How well do first-principles methods describe BaNd2NiO5 (Immm)?

Volume
- calculated, DFT (PBE): 15.05 Å³/atom
- calculated, r2SCAN+U: 14.87 Å³/atom
- calculated, DFT (r2SCAN): 14.82 Å³/atom
- calculated, hybrid DFT (HSE06): 14.75 Å³/atom
- calculated, r2SCAN+rVV10: 14.62 Å³/atom
- experiment: 14.70 Å³/atom (diffraction)